First-principles data

1. NbI₂Cl₃ (space group P1̄, No. 2): r2SCAN+rVV10 calculated band gap 1.46 eV
2. CsICl₂ (space group Pnma, No. 62): r2SCAN+rVV10 calculated band gap 2.73 eV
3. InPS₄ (space group Cmcm, No. 63): HSE06 calculated band gap 2.27 eV; vs lab value: InPS4 (I-4): band gap 3.44 eV
4. LiNbO3-type FeGaO3 (space group R3c): r2SCAN+U calculated band gap 2.76 eV; vs lab value: FeGaO3 (rhombohedral, R3c): band gap 2.26 eV (film, nanostructure, UV-vis absorption)
5. NaZn₂AlTe₄ (space group I4̄, No. 82): HSE06 calculated band gap 2.01 eV
6. CsI₂Br (space group Pnma, No. 62): r2SCAN+rVV10 calculated band gap 2.17 eV
7. BiThO3(IO3) (space group P21/c): HSE06 calculated band gap 3.65 eV
8. Be₂AlF₇ (space group R3̄, No. 148): r2SCAN+rVV10 calculated band gap 9.00 eV
9. ZnPt(CN)₄ (space group P4̄2m, No. 111): HSE06 calculated band gap 3.46 eV
10. ScZrTiAl₃ (space group R3̄m, No. 166): r²SCAN calculated band gap 0.00 eV
11. RbSbCl6 (space group R-3): r2SCAN+rVV10 calculated band gap 2.39 eV
12. ZrTi(CN₂)N₂ (space group P3m1, No. 156): HSE06 calculated band gap 2.28 eV